Computed values

Task: estimate the PET-OMat-S (machine-learned potential) result for cubic CaYZn<sub>4</sub> (#216).
Answer: B<sub>0</sub> 57 GPa

Q: What does rigid-ion Morse (force field) give for BaSr3O4 (Pm-3m) (-2% biaxial strain in the (001) plane) (remark: without LO-TO splitting)?
A: The top zone-centre optical mode is 481 1/cm.

Q: What does PBEsol+U+SOC give for monoclinic FrAgCu<sub>2</sub>TeSe (#8) (superlattice period 1 + 1)?
A: The direction-averaged hole mass m<sub>h</sub> (harmonic mean) is 0.608 m0.

Q: What does DFT-r2SCAN give for Cd2SnSiAs4 (I-42m) (on the lattice of Cd2SnGeAs4)?
A: The mean NN distance is 2.500 Å and the mean distance d<sub>avg</sub> of the 4 nearest atoms from the Si site is 2.402 Å.

Q: What does HISS give for hexagonal Cd<sub>3</sub>S<sub>2</sub>Se (#186)?
A: The computed energy gap is 2.17 eV.

Task: estimate the DFT-PBEsol result for hexagonal Ba<sub>2</sub>Al<sub>3</sub>Si (#187).
Answer: B<sub>0</sub> 45 GPa

When NbP2 (C2/m) is measured, the density is 5.392 g/cm³ (X-ray).
Q: What does DFT-r2SCAN give for monoclinic niobium diphosphide (#12)?
A: The lattice parameter along the a axis is 8.862 Å, the lattice constant b is 3.292 Å, the c is 7.551 Å, the crystallographic density D<sub>x</sub> is 5.340 g cm⁻³, the mean NN distance is 2.458 Å and the interaxial angle β in the conventional cell is 119.0 degrees.

Task: estimate the vdW-DF-cx result for AgI3 (R-3m) (remark: doubtful: it relaxed to a cell whose proportions differ from the given one's by over 8%).
Answer: wavenumber of the lowest-lying optical phonon at the Brillouin zone centre (negative if imaginary) 29.07 1/cm

Q: What does DFT-PBEsol give for Rh2Sn3Si (Fmm2)?
A: The DOS within ~0.2 eV of E<sub>F</sub> is 0.385 states/eV per atom, the G<sub>Hill</sub> is 55.08 GPa, the Young's modulus (Voigt–Reuss–Hill average) is 145.8 GPa, the ν (Hill average) is 0.324, the v<sub>L</sub> (polycrystal) is 4.830 km/s and the aggregate shear-wave velocity V<sub>S</sub> is 2.467 km/s.

Q: What does r2SCAN+D3(BJ) give for cubic MgZnY<sub>4</sub>O<sub>8</sub> (#216)?
A: The relative permittivity ε<sub>r</sub> (electronic contribution, averaged over directions) is 3.669, the zero-frequency electronic refractive index (directional average) is 1.915 and the extraordinary minus ordinary refractive index is 0.000.

Q: What does DFT-HSE06 give for tetragonal AuIn<sub>3</sub>As<sub>2</sub>Te<sub>2</sub> (#115) (under 2 GPa)?
A: The computed energy gap is 0.00 eV.

Q: What does DFT-PBEsol give for orthorhombic BeZn<sub>3</sub>S<sub>4</sub> (#38)?
A: The electron effective mass m* is 0.22 m0.

In the lab, Mn2CoIn (F-43m) shows a saturation moment per atom of 0.475 μB (polycrystal, 5 K, SQUID).
Task: estimate the mBEEF result for Mn2CoIn (F-43m) (remark: not the ground state).
Answer: magnetization M 2.15 μ_B/atom

Q: What does v2-sregTM give for tetragonal Y<sub>3</sub>Sc<sub>2</sub>Ga<sub>2</sub>N<sub>7</sub> (#139)?
A: The electron effective mass m* is 0.21 m0.

Task: estimate the MACE-MPA-0 (machine-learned potential) result for monoclinic LiCdGaTe<sub>3</sub> (#8).
Answer: B<sub>0</sub> 27 GPa

Q: What does DFT-r2SCAN give for orthorhombic ordered PbGe<sub>0.25</sub>Sn<sub>0.75</sub> (#35) (+1.2% [001] uniaxial strain)?
A: The lattice parameter along the a axis is 9.274 Å, the lattice constant b is 9.385 Å, the c is 6.801 Å, the crystallographic density D<sub>x</sub> is 7.055 g cm⁻³, the mean NN distance is 2.808 Å and the shortest Pb nearest-neighbour distance is 2.793 Å.

Task: estimate the PET-OMat-S (machine-learned potential) result for rhombohedral V<sub>2</sub>Mo<sub>3</sub> (#166).
Answer: ΔH<sub>f</sub> -0.12 eV/atom

Task: estimate the AM05 result for orthorhombic Al<sub>3</sub>Rh<sub>3</sub>Ni<sub>2</sub>PdZn<sub>3</sub> (#44).
Answer: DOS within ~0.4 eV of E<sub>F</sub> 0.400 states/eV per atom

Experiment gives P (Cmce) at ambient pressure a volume of 19.03 Å³/atom (293 K, diffraction).
Task: estimate the rVV10 result for rhombohedral phosphorus (#166) (under 2 GPa).
Answer: average volume per atom 22.8 Å3/atom

Task: estimate the DD-r2SCANH result for Mg2TaN3 (Cmc21).
Answer: computed energy gap 4.84 eV

Task: estimate the MACE-MPA-0 (machine-learned potential) result for rhombohedral Cd<sub>5</sub>Be<sub>3</sub>Se<sub>4</sub>Te<sub>4</sub> (#160).
Answer: wavenumber of the lowest-lying optical phonon at the Brillouin zone centre (negative if imaginary) 14.03 1/cm

Task: estimate the HSE12s result for cubic NbMnRuIr (#216).
Answer: computed energy gap 0.00 eV

Task: estimate the DFT-r2SCAN result for tetragonal Au<sub>2</sub>InO<sub>4</sub> (#88).
Answer: crystallographic density D<sub>x</sub> 11.00 g cm⁻³, mean NN distance 2.097 Å, lattice parameter along the a axis 5.846 Å, c 10.12 Å and mean distance d<sub>avg</sub> of the 4 nearest atoms from the Au site 2.083 Å

Task: estimate the r2SCAN+SOC result for cubic Mg<sub>4</sub>LaY (#216).
Answer: DOS within ~0.2 eV of E<sub>F</sub> 0.896 states/eV per atom

Q: What does DFT-HSE06 give for monoclinic K<sub>2</sub>GaInO<sub>4</sub> (#10)?
A: The computed direct gap E<sub>g</sub>,dir is 4.209 eV.

Q: What does DFT-r2SCAN give for monoclinic LuAlTa<sub>2</sub>O<sub>8</sub> (#10)?
A: The direction-averaged hole mass m<sub>h</sub> (harmonic mean) is 2.389 m0.

Task: estimate the DFT-PBEsol result for cubic SrY<sub>2</sub>Se<sub>4</sub> (#227).
Answer: B<sub>0</sub> 49 GPa

Task: estimate the DFT-r2SCAN result for triclinic MgBi<sub>4</sub>O<sub>8</sub> (#2) ((001)-plane biaxial strain: -2%).
Answer: average volume per atom 14.8 Å3/atom

Task: estimate the DFT-r2SCAN result for orthorhombic strontium scandate (#40).
Answer: ΔH<sub>f</sub> -3.42 eV/atom

Q: What does PET-MAD-S 1.6 (machine-learned potential) give for tetragonal CuGeP<sub>2</sub> (#122) (remark: without LO-TO splitting)?
A: The top zone-centre optical mode is 342 1/cm.

Task: estimate the DFT-HSE06 result for hexagonal BaPbSe<sub>2</sub> (#194).
Answer: ΔH<sub>f</sub> -1.40 eV/atom

Task: estimate the WC result for NiAlO3 (R-3).
Answer: magnetization M 0.20 μ_B/atom